Cs2AgAuCl6 (I4/mmm): calculated and measured properties

Volume: calculated: HSEsol 29.16 Å³/atom; optB88-vdW 27.91 Å³/atom; LDA 26.29 Å³/atom; r²SCAN+rVV10 28.45 Å³/atom; SevenNet-l3i5+D3(BJ) (machine-learned potential) 29.53 Å³/atom; r2SCAN 29.72 Å³/atom; HSE06 31.83 Å³/atom; PET-OMat-S (machine-learned potential) 32.23 Å³/atom; MACE-MPA-0 (machine-learned potential) 31.67 Å³/atom; PBE 32.09 Å³/atom; optB86b-vdW 28.85 Å³/atom; PBEsol 28.43 Å³/atom; r²SCAN+D3(BJ)+SOC 28.86 Å³/atom | expt.: 29.98 Å³/atom (diffraction)
Lattice constant a: calculated: HSE06 7.463 Å; r2SCAN 7.282 Å; PBEsol 7.195 Å | expt.: 7.38 Å (tetragonal perovskite superlattice)
Lattice constant c: calculated: PBEsol 10.99 Å; r2SCAN 11.18 Å; HSE06 11.44 Å | expt.: 11.01 Å (tetragonal perovskite superlattice)